DFT results

According to r2SCANh, NiAs-type CrSb [P63/mmc] has a heat of formation of -0.20 eV/atom. When it is measured, the formation enthalpy is -6 kJ/mol, or -0.031 eV per atom (give or take 0.028, at 298 K, by direct synthesis calorimetry).

At the r2SCAN meta-GGA level, PdYSi [Pmmn, no. 59] shows a heat of formation of -1.05 eV/atom.

At the r2SCAN meta-GGA level, NiHfS2 [P21/m] shows a heat of formation of -1.29 eV/atom.

According to HSEsol, CdLi6Se4 [P-42m, no. 111] has a heat of formation of -1.23 eV/atom.

At the DFT (PBE) level, TlZnY [P63mc, no. 186] shows a heat of formation of -0.37 eV/atom.

According to r2SCAN meta-GGA, W2Ta2C3 [R-3m, no. 166] has a heat of formation of -0.37 eV/atom.

At the DFT (PBE) level, BiMgRb [P4/nmm, no. 129] shows a heat of formation of -0.48 eV/atom.

According to DFT (PBE), TaS2Cl2 [C2/m, no. 12] has a heat of formation of -1.03 eV/atom.

At the r2SCAN meta-GGA level, HfScAsTe [R3m, no. 160] shows a heat of formation of -1.24 eV/atom.

At the r2SCAN meta-GGA level, FeTc3 [P63/mmc, no. 194] shows a heat of formation of 0.07 eV/atom.

According to r2SCAN meta-GGA, Cd2AuAg [Fm-3m, no. 225] has a heat of formation of -0.16 eV/atom.

According to r2SCAN meta-GGA, Bi3Mn2 [Ibam, no. 72] has a heat of formation of 0.14 eV/atom.

According to r2SCAN+rVV10, LaPaO4 [I41/amd] has a heat of formation of -4.00 eV/atom.

At the PBE+U level, Cr2SbO6 [P42/mnm] shows a heat of formation of -2.01 eV/atom.

According to r2SCAN+rVV10, Ge3As4Te2 [P-3m1, no. 164] has a heat of formation of 0.08 eV/atom.

At the r2SCAN+U level, Pd2Mn2K3F12 [P1, no. 1] shows a heat of formation of -2.50 eV/atom.

According to r2SCAN meta-GGA, 6H hexagonal perovskite Ta2SrBa3O9 has a heat of formation of -3.27 eV/atom.

At the r2SCAN meta-GGA level, Au3Lu3Sb4 [I-43d, no. 220] shows a heat of formation of -0.79 eV/atom.

At the r2SCAN meta-GGA level, PdFe5N4 [P-4m2, no. 115] shows a heat of formation of -0.06 eV/atom.

At the r2SCAN meta-GGA level, Ca3In2Si3O12 [Ia-3d] shows a heat of formation of -2.94 eV/atom.

According to DFT (PBE), Ca6LaCu3 [P63mc] has a heat of formation of -0.06 eV/atom.

According to DFT (PBE), Re4LaB4 [P42/n, no. 86] has a heat of formation of -0.32 eV/atom.

According to r2SCAN+rVV10, Cr3Mn2Li3Se8 [P-3m1, no. 164] has a heat of formation of -1.04 eV/atom.

At the HSE06 hybrid DFT level, Li2MoN2 [P-3m1] shows a heat of formation of -0.47 eV/atom.

According to r2SCAN meta-GGA, CuHS [P21/m] has a heat of formation of -0.12 eV/atom.

According to r2SCAN meta-GGA, lithium cyanide (LiCN) [I4mm, no. 107] has a heat of formation of -0.27 eV/atom. Experiment gives LiCN (Pnma) a formation enthalpy of -121 kJ/mol, or -0.418 eV/atom.

According to DFT (PBE), RuTaGe [P-62m, no. 189] has a heat of formation of -0.34 eV/atom.

At the HSE06 hybrid DFT level, BeCu2S2 [Ibam, no. 72] shows a heat of formation of -0.52 eV/atom.

According to DFT (PBE), YBaAgSe3 [Cmcm, no. 63] has a heat of formation of -1.57 eV/atom.

According to r2SCAN+U, CrLi5Cl8 [Cmmm, no. 65] has a heat of formation of -1.88 eV/atom.

According to r2SCAN meta-GGA, ZnLi2S2 [P3m1, no. 156] has a heat of formation of -1.26 eV/atom.

According to r2SCAN meta-GGA, PtBaS [P63/mmc, no. 194] has a heat of formation of -1.32 eV/atom.